Calculated properties

crystal & symmetry & case & theory & remark & result & experiment \\
\hline
Sb$_2$S$_3$ & No. 12 & - & PBE+D3(BJ) & doubtful & hole effective mass m$_h$* harmonically averaged over directions 0.406 m_e & - \\
ordered W$_{0.5}$Mo$_{0.5}$Se$_2$ & No. 187 & - & SevenNet-l3i5+D3(BJ) (machine-learned potential) & - & volume per atom 20 Å3/atom & - \\
ordered AlP$_{0.375}$As$_{0.625}$ & No. 3 & in the unit cell of Ga$_8$P$_3$As$_5$ & r2SCAN & - & conduction-band effective mass 0.31 m_e & - \\
SnTaSe$_3$Te & No. 156 & - & rVV10 & - & volume per atom 26 Å3/atom & - \\
β-TaNO & - & - & PBE & - & a-axis length 5.008 angstrom; lattice parameter b 5.066 angstrom; lattice parameter c 5.226 angstrom; D$_{calc}$ 10.72 g/cm^3; ⟨d$_{NN}$⟩ 2.036 angstrom; conventional unit cell angle β 99.69 degrees & a = 4.967, b = 5.035, c = 5.183 Å (baddeleyite (monoclinic), 300 K, powder XRD, on the paper's own axes) \\
Ni$_2$Co & No. 164 & [1$\bar{1}$00], [0001] shear strain component = +4.5% & r2SCAN & - & ⟨d$_{NN}$⟩ 2.440 angstrom; d$_{min}$(Ni–first shell) 2.440 angstrom; longest Ni–X distance (X = first-shell neighbor) 2.526 angstrom & - \\
barium monoferrite (BaFe2S4) & I4/m & +1% uniaxial strain along [100] & CHGNet 0.3.0 (machine-learned potential) & - & volume per atom 21 Å3/atom & - \\
Ru$_2$Co & No. 225 & in the unit cell of CoCu$_2$ & r2SCAN & - & density of states within about 0.2 eV of the Fermi energy 1.063 states/eV per atom; mean Fermi speed 3.776 10⁵ m/s; near-E$_F$ spin polarization -8.38 %; largest atomic spin magnetic moment 1.294 μ_B & - \\
GaIn$_4$N$_3$As$_2$ & No. 160 & under 20 GPa & PBE & - & volume per atom 16 Å3/atom & - \\
CaIrO3 & Cmcm & -0.5% biaxial strain in the (001) plane & PBE & - & volume per atom 12 Å3/atom & unstrained CaIrO3 (Cmcm): volume 11.31 Å³/atom (293 K, diffraction) \\
TiBaO$_3$ & No. 38 & - & PBE & - & lowest zone-center optical phonon frequency (negative if imaginary) -49.60 cm⁻¹; ε$_∞$ (isotropic average) 5.559; isotropically averaged refractive index n(λ → ∞) 2.358 & refractive index 2.395 (orthorhombic, at 589 nm, least principal value); TiBaO3 (tetragonal perovskite, P4mm): electronic permittivity 5.3 (single crystal, ellipsometry) \\
ordered Ta$_{0.5}$Nb$_{0.5}$As & No. 44 & (001) in-plane biaxial strain of -1% & r2SCAN & - & volume per atom 17 Å3/atom & - \\
ordered In$_{0.5}$Ga$_{0.5}$S$_{0.25}$Se$_{0.75}$ & No. 160 & (0001) in-plane biaxial strain of -0.8% & PBE+D3(BJ) & - & volume per atom 26 Å3/atom & - \\
TaSi$_3$C$_4$ & No. 8 & - & r2SCAN & - & density of states within about 0.2 eV of the Fermi energy 0.278 states/eV per atom & - \\
Sc2O2S & P63/mmc & +1.5% uniaxial strain along [1-100] & PET-OMAD-S (machine-learned potential) & - & energy relative to the unstrained structure 1.480 meV/atom; uniaxial stress σ (positive in tension) 2.385 GPa & - \\
Mn$_2$Ag$_2$TeO$_6$ & No. 12 & - & PBE+U & - & volume per atom 16 Å3/atom & - \\
VO$_2$ & No. 74 & nonmagnetic calculation & PBEsol & - & a-axis length 3.830 angstrom; lattice parameter b 5.857 angstrom; lattice parameter c 8.026 angstrom; D$_{calc}$ 3.059 g/cm^3; ⟨d$_{NN}$⟩ 1.788 angstrom & VO2 (P21/c): density 4.65 g/cm³ \\
ordered Hg$_{0.5}$Zn$_{0.5}$S$_{0.875}$Se$_{0.125}$ & No. 156 & -3% uniaxial strain parallel to [0001] & Stillinger-Weber (force field) & - & energy relative to the unstrained structure 5.905 meV/atom; uniaxial stress σ (positive in tension) -2.642 GPa & - \\
alpha-HFeO$_2$ & - & (001) in-plane biaxial strain of +0.75% & PBE & not the ground state & a-axis length 10.01 angstrom; lattice parameter b 3.030 angstrom; lattice parameter c 4.622 angstrom; D$_{calc}$ 4.211 g/cm^3; ⟨d$_{NN}$⟩ 1.415 angstrom; d$_{min}$(O–first shell) 1.005 angstrom & HFeO2 (Pnma): a = 9.951, b = 3.018, c = 4.598 Å (273 K, diffraction, on the paper's own axes); unstrained HFeO2 (goethite, Pnma): density 4.26 g/cm³ (printed as specific gravity) \\
FeSe & - & sheet, strained +3% along both in-plane axes & PET-OMat-S (machine-learned potential) & without LO-TO splitting & ω$_{max}$(Γ) 289 cm⁻¹ & - \\
Hf3Si3N8 & P-6 & - & RPBE & - & calculated E$_g$^dir 2.337 eV & - \\
FeSi-type RuSi & P213 & -0.75% biaxial strain in the (110) plane & MACE-MPA-0 (machine-learned potential) & - & energy relative to the unstrained structure 1.981 meV/atom; average in-plane stress (σ$_{xx}$ + σ$_{yy}$)/2 (tensile > 0) -3.287 GPa & - \\
cubic InN & - & (111) in-plane biaxial strain of +3% & PBEsol & - & energy relative to the unstrained structure 21.80 meV/atom; average in-plane stress (σ$_{xx}$ + σ$_{yy}$)/2 (tensile > 0) 7.399 GPa & - \\
Al$_3$LuO$_6$ & No. 146 & - & PBE & - & D$_{calc}$ 5.951 g/cm^3; ⟨d$_{NN}$⟩ 1.915 angstrom; a-axis length 5.040 angstrom; lattice parameter c 13.39 angstrom; average of the 6 shortest interatomic distances from the Lu site 2.246 angstrom & - \\